Calculated properties

HSE06+D3 run on chalcopyrite ZnSnP2 in I-42d finished: magnetic moment per atom = 0.00 μB/atom
r²SCAN run on monoclinic TaRbO3 finished: magnetic moment per atom = 0.00 μB/atom
Ziman's formula (on r²SCAN's electron-phonon coupling, with PBEsol's spin-orbit correction) run on orthorhombic AuMgCa in Pnma finished: phonon-limited TCR at 300 K (r2SCAN, including any SOC correction) = 0.355 % per K
r²SCAN run on LaMg5Ir2 in Immm finished: volume per atom = 21.2 Å^3/atom
r²SCAN, from the optical spectrum run on orthorhombic Ga6Mg5 in Cmmm finished: ħω_p (Drude) = 6.07 eV
PBEsol, with independent particles run on orthorhombic Sc3As2S in Immm, gap: HSE06, wavelength: 365, period: 100, width: 30, height: 150 finished: refractive index n of the film at 365 nm = 2.81, k (film, λ = 365 nm) = 2.05
phonons alone in r²SCAN, at 300 K run on cubic InIrSc2 in Fm-3m finished: electron mean free path λ at 300 K (r2SCAN) = 3.6 nm
r²SCANh run on orthorhombic Ag2CaSiSe4 in I222 finished: calculated band gap = 1.02 eV
r²SCAN+rVV10, averaged at 300 K run on Mg2CdO3 in P-3m1 finished: direction-averaged hole mass = 1.92 mₑ
HSE06 run on Cu2SnSe2S in Cmc21, temperature: 300 finished: component of the lattice thermal conductivity tensor along c at 300 K (DFT-HSE06, BTE) = 5.68 W/mK
r²SCAN+rVV10 run on tetragonal AlReGe in I4mm finished: magnetic moment per atom = 0.00 μB/atom
HSE06 run on rhombohedral TaLi6KO6 in R-3m finished: E_f = -2.27 eV per atom
r²SCAN run on orthorhombic Sc2Sr2O5 (0 0 1) in Cmce (remark: perhaps lowered by a distortion) finished: surface energy per unit area = 1.47 J m⁻²
HSE06 run on Cu3PSe4 in I-42m finished: calculated direct band gap = 1.01 eV, calculated band-gap energy (incl. SOC) = 0.88 eV [lab value: Cu3PSe4 (Pmn21): band gap 1.35 eV (optical band gap), band gap 1.4 eV (powder, 295 K, diffuse reflectance)]
G0W0@r²SCAN run on rhombohedral MoB3 in R-3m finished: τe at 2 eV (G₀W₀) = 9.2 fs, inelastic mean free path (IMFP) of 2 eV electrons from G₀W₀ = 4.0 nm, inelastic mean free path (IMFP) of 5 eV electrons from G₀W₀ = 1.2 nm, inelastic lifetime τ of 2 eV holes in the G0W0 approximation = 16.4 fs, G0W0 hole inelastic mean free path at 2 eV = 5.3 nm
r²SCAN with independent particles and HSE06's gap run on BiAl(BO3)2 in C2, gap: HSE06, wavelength: 589, thickness: 500 finished: spread in the absorption edge across light polarizations = 0.20 eV, α(589 nm) = 0.00 per μm, theoretical maximum solar cell efficiency for a film 500 nm thick = 0.0 %, ion-clamped dielectric constant within the independent-particle approximation (IPA) = 2.83, constringence = 40.3
r²SCAN run on hexagonal GaRhTh in P-62m finished: E_f = -0.95 eV per atom
r²SCAN+rVV10 run on SrAl2Sb2O7 in R32 finished: E_f = -2.56 eV per atom
a photodiode's simulation (drift-diffusion, with HSE06's gap and AMSET on r²SCAN's bands) run on monoclinic Ag5SbS4 in Cc, wavelength: 355, thickness: 2000, diameter: 50, bias: 3, gap: HSE06, bands: semilocal finished: photodiode cut-off frequency = 1.32 GHz, quantum efficiency at a wavelength of 355 nm = 100 %, efficiency-bandwidth product = 1.32 GHz, saturation current density J_sat = 91.6 A/cm²
phonons at Γ and the response to a field (r²SCAN) run on MgCN2 in R-3m finished: total (electronic + ionic) dielectric constant passed to AMSET = 8.1, effective polar-mode energy Epo = 64 meV
r²SCAN run on LiYPdGe2 in I-4m2, (213) surface finished: surface energy per unit area = 1.24 J m⁻²
r²SCANh run on In5P3Te3 in Cm finished: calculated direct band gap = 1.12 eV, calculated band-gap energy (incl. SOC) = 1.03 eV, theoretical density = 5.27 g/cm^3, energy above the convex hull of competing phases = 33 meV/atom
r²SCAN run on tetragonal VZn2O4 in P4_122 finished: theoretical density = 5.53 g/cm^3, energy above the convex hull of competing phases = 23 meV/atom, energy of cohesion = 4.76 eV per atom [lab value: VZn2O4 (Fd-3m): density 5200 kg/m³]
r²SCAN+rVV10 run on trigonal Ga2Mg2S5 in P-3m1 finished: magnetic moment per atom = 0.00 μB/atom
r²SCAN run on X2-Y2SiO5 finished: largest principal value of the r2SCAN BTE lattice thermal conductivity tensor at 300 K = 3.96 W/mK
r²SCAN run on rhombohedral Sn2O3 (0001) in R-3 finished: VBM depth below vacuum = 5.68 eV
linear response in r²SCAN run on tetragonal Ga3ZnNd in I4mm finished: λe-ph = 0.33
r²SCAN run on cubic ordered Cd0.25Zn0.75Te (3 1 0) in P-43m (remark: perhaps lowered by a distortion) finished: surface energy per unit area = 0.39 J m⁻²
HSEsol run on SrBi2Nb2O9 in Cmc21 finished: volume per atom = 13.5 Å^3/atom [lab value: volume 13.53 Å³/atom (diffraction)]
r²SCAN run on orthorhombic Au5Pd6Ge in Immm finished: plasma frequency anisotropy ωp,mid/ωp,max along the principal axes = 0.91, fraction of incident solar radiation absorbed by a flat surface = 36 %, luminous transmittance in daylight (10 nm film) = 28 %, −ε′/ε″ (633 nm) = 0.48, R(633 nm) = 63 %, absolute reflectance anisotropy between polarizations at 633 nm = 4 points
r²SCAN, with independent particles run on tetragonal InMn7N2 in P4/mmm finished: k (film, λ = 193 nm) = 1.96, refractive index n of the film at 193 nm = 1.48, film thickness required to reach an optical density of 3 at 193 nm = 55 nm
r²SCAN run on rhombohedral Li8As2Te in R-3m finished: volume per atom = 17.8 Å^3/atom